Simulation summary

formula, symmetry, system, functional, remark, theoretical lowest direct bandgap [eV], experimental value
ScZnPO, P4/nmm, same cell size and shape as YZnPO, r2SCAN0, -, 2.646, -
Ag5BiF8, C2/m, -, HSE12s+SOC, -, 3.686, -
ordered Cd₀.₅Hg₀.₂₅Zn₀.₂₅Se, P3m1, same cell size and shape as Cd₂HgZnS₄, DD-RSH-CAM, -, 1.756, -
NaNbS₂, P6₃/mmc, -, GW (G0W0@PBE), -, 1.857, -
LiHTe, P2₁/m, -, r2SCAN50+SOC, doubtful: it relaxed to a cell whose proportions differ from the given one's by over 8%, 4.976, -
MgCdZn2S4, P-42m, -, evGW0@r2SCAN, -, 3.622, -
PbAs₂Te₄, R-3m, -, HSE06, -, 0.911, -
Al4AsSb3, P-4m2, -1% uniaxial strain along [100], WC, -, 0.756, -
Tl₂GaAl₂N₅, I-4m2, -, HISS, -, 1.562, -
h-BN, P6₃/mmc, "+4.5% shear, axes [11-20] and [1-100]", rVV10, -, 4.518, "BN (hexagonal (layered), P63/mmc): smallest direct gap 6.42 eV (film, 300 K, photocurrent excitation spectroscopy)"
Cs2TeN2, R-3m, -, HSE06, -, 2.436, -
BaZnS₂, R-3m, -, evGW0@r2SCAN, -, 5.319, -